First-principles data

[DFT-r2SCAN] rock-salt ScAs (space group Fm-3m): electrical resistivity at 300 K = 17.4 μΩ cm [experiment: resistivity = 219 μΩ cm (powder, 300 K, four-lead)]
[DFT-r2SCAN] Rb (space group Im-3m), +1.6% biaxial strain in the (111) plane: electrical resistivity at 300 K = 5.8 μΩ cm [experiment: unstrained Rb (Im-3m): resistivity = 12.1 μΩ cm (293 K)]
[DFT-PBEsol] delta-Ni2Al3: electrical resistivity at 300 K = 5.2 μΩ cm
[DFT-r2SCAN] rock-salt TiC, -1.5% uniaxial strain along [111]: electrical resistivity at 300 K = 11.6 μΩ cm [experiment: unstrained TiC (NaCl type, Fm-3m): resistivity = 59.5 μΩ cm]
[DFT-PBEsol] hcp Y (space group P63/mmc), +1.5% biaxial strain in the (0001) plane: electrical resistivity at 300 K = 45.0 μΩ cm [experiment: unstrained Y (P63/mmc): resistivity = 60.2 μΩ cm]
[DFT-PBEsol] β-Sn, +1.6% biaxial strain in the (001) plane: electrical resistivity at 300 K = 10.0 μΩ cm [experiment: unstrained Sn (I41/amd): resistivity = 10.9 μΩ cm (293 K)]
[DFT-PBEsol] δ′-NbN (space group P63/mmc), -2.4% biaxial strain in the (0001) plane: electrical resistivity at 300 K = 14.9 μΩ cm [experiment: unstrained NbN (fcc, Fm-3m): resistivity = 78 μΩ cm]
[DFT-r2SCAN] Be (space group P63/mmc), at 10 GPa (remark: doubtful): electrical resistivity at 300 K = 2.5 μΩ cm [experiment: Be (P63/mmc) at ambient pressure: resistivity = 4 μΩ cm (298 K, conductivity)]
[DFT-PBEsol] PtIrW2 (space group Pmm2): electrical resistivity at 300 K = 12.1 μΩ cm
[DFT-PBEsol] W7Ta (space group Im-3m): electrical resistivity at 300 K = 4.2 μΩ cm
[DFT-PBEsol] CaF2-type Ga2Pt (remark: doubtful): electrical resistivity at 300 K = 10.9 μΩ cm [experiment: resistivity = 19.05 μΩ cm (single crystal, 293 K, four-probe)]
[DFT-PBEsol] B32 ZnLi, +5.4% shear strain between [001] and [110]: electrical resistivity at 300 K = 7.7 μΩ cm
[DFT-PBEsol] B2 ZrRu (space group Pm-3m), at 8 GPa: electrical resistivity at 300 K = 5.7 μΩ cm
[DFT-PBEsol] rock-salt LuS, +1.5% biaxial strain in the (001) plane: electrical resistivity at 300 K = 24.4 μΩ cm
[DFT-PBEsol] In3La (space group Pm-3m), +3% uniaxial strain along [110]: electrical resistivity at 300 K = 16.7 μΩ cm [experiment: unstrained In3La (AuCu3 type, Pm-3m): resistivity = 15.7 μΩ cm (single crystal, 300 K, four-probe dc)]
[DFT-r2SCAN] gamma-AlTi, at 5 GPa: electrical resistivity at 300 K = 15.7 μΩ cm [experiment: AlTi (phase not stated) at ambient pressure: resistivity = 48.5 μΩ cm (fused sample)]
[DFT-r2SCAN] HfZrCN (space group P3m1): electrical resistivity at 300 K = 29.4 μΩ cm
[DFT-r2SCAN] hcp Li: electrical resistivity at 300 K = 9.1 μΩ cm [experiment: Li (Im-3m): resistivity = 8.55 μΩ cm (273 K, conductivity)]
[DFT-PBEsol] Al4Sr (space group I4/mmm): electrical resistivity at 300 K = 21.1 μΩ cm
[DFT-PBEsol] MoP (space group P-6m2), -1.5% uniaxial strain along [1-100]: electrical resistivity at 300 K = 10.1 μΩ cm
[DFT-PBEsol] NaCl-type SnAs, at 4.5 GPa: electrical resistivity at 300 K = 5.6 μΩ cm [experiment: SnAs (Fm-3m) at ambient pressure: resistivity = 50 μΩ cm (298 K)]
[DFT-r2SCAN] rock-salt ScS (remark: doubtful): electrical resistivity at 300 K = 34.5 μΩ cm [experiment: resistivity = 20 μΩ cm (300 K)]